At the r2SCAN+U level, CuGa5O8 in F-43m shows a mass density of 6.22 g cm⁻³, an E_hull (compound itself excluded from the hull) of 72 meV atom⁻¹ and an electronic density of states at the Fermi level N(E_F) of 0.05 per eV per atom. According to r²SCAN, Ba2Zn2ClF7 in #11 has a mass density of 5.02 g cm⁻³, an E_hull (compound itself excluded from the hull) of 0 meV atom⁻¹ and a cohesive energy E_c of 4.47 eV/atom. According to r2SCAN+rVV10 with the gap of HSE06, with independent particles, ScInTe3 in Cmc21 has a maximum principal index of refraction at λ = 1550 nm of 3.33. At the r²SCAN level, Pt2HfIn in Fm-3m shows a mass density of 15.92 g cm⁻³, an E_hull (compound itself excluded from the hull) of 75 meV atom⁻¹, a cohesive energy E_c of 5.93 eV/atom and an electronic density of states at the Fermi level N(E_F) of 0.47 per eV per atom. According to r²SCAN, Pr3Pd2PtAl3 in #189 has a modulus of rigidity (G) of 35 GPa and a Young's modulus E of 93 GPa. According to r2SCAN+U, Cs2CoSiO4 in Cmc21 has a cell volume per atom of 19 A^3/atom. In experiments on Cs2CoSiO4 (Cmc21), the volume is 18.46 Å³/atom (diffraction). According to the Boltzmann equation for a metal (on r2SCAN's electron-phonon coupling, with PBEsol's spin-orbit correction), La3SbO in #221 has an electron MFP at room temperature (r²SCAN, incl. SOC correction if any) of 2.0 nm, a r2SCAN electron-phonon resistivity at room temperature, SOC-corrected where applicable of 55.36 μΩ cm, a ρ(300 K) for 8 nm × 8 nm wire (r2SCAN, SOC-corrected where applicable) of 64.7 μΩ cm, an electron transport relaxation time τ_tr at room temperature (Drude model, r2SCAN, incl. any SOC correction) of 3.2 fs, a r2SCAN electrical resistivity anisotropy ratio (max/min, including any SOC correction) of 1.00 and a lowest principal value of ρ_e-ph at room temperature from r2SCAN with any correction for spin-orbit interaction of 55.36 μΩ cm. At the G₀W₀@r2SCAN (with r2SCAN's spin-orbit coupling added) level, Zn2NCl in #33 shows a calculated G0W0+SOC direct band gap of 4.12 eV and a calculated energy difference between the lowest direct and fundamental quasiparticle gaps (G₀W₀ including spin–orbit coupling) of 0.00 eV. According to r2SCAN+rVV10, Ge2Te3 in C2/c (temperature: 300, grain: 20) has a largest principal value of the r2SCAN BTE lattice thermal conductivity tensor at room temperature of 0.69 W m-1 K-1, a directionally averaged lattice thermal conductivity κ_l at room temperature for a monoisotopic composition (Peierls–Boltzmann equation, r2SCAN) of 0.60 W m-1 K-1, a four-phonon (4ph) share of scattering among the phonons responsible for heat transport at room temperature from the Peierls–Boltzmann equation in r2SCAN of 16.1 %, a MFP below which phonons contribute 50% of κ_lat at room temperature (r²SCAN, BTE) of 5.4 nm, a κ_L along a at room temperature (BTE, r2SCAN) of 0.68 W m-1 K-1 and a phonon thermal conductivity along b at room temperature from r²SCAN Boltzmann transport calculations of 0.69 W m-1 K-1. According to HSEsol, PbZrO4 in #88 has a calculated smallest valence-to-conduction band separation at the same k-point of 3.25 eV, a mass density of 8.56 g cm⁻³ and an E_hull (compound itself excluded from the hull) of 46 meV atom⁻¹. At the HSE06 level, InVO4 in #63 shows a maximum directional lattice thermal conductivity κ_lat at room temperature (BTE with HSE06 force constants) of 14.01 W m-1 K-1. At the GGA-PBEsol level, Ba3Au2Sn3 in #63 shows a modulus of rigidity (G) of 21 GPa and a Young's modulus E of 54 GPa. According to r²SCAN, Th5Rh2 in C2/c has a mass density of 11.55 g cm⁻³, an E_hull (compound itself excluded from the hull) of 42 meV atom⁻¹, a cohesive energy E_c of 6.34 eV/atom and an electronic density of states at the Fermi level N(E_F) of 1.07 per eV per atom. At the an independent-particle absorption spectrum (r2SCAN+rVV10, shifted to G0W0's gap) level, Zn3SeS2 in #9 shows a calculated energy of the absorption threshold above the fundamental gap of 0.04 eV. According to r²SCAN, Y3Pd2Si3 (001) in #63 has a surface energy per unit area of 1.3 J/m^2. At the harmonic phonons in HSE06 (as a correction to r2SCAN's) level, Lu2MoO6 in #15 shows a HSE06 rms displacement of O along one axis at 298 K of 0.087 Å and a phonon band centre ω_av of O at the HSE06 level of 448 cm⁻¹.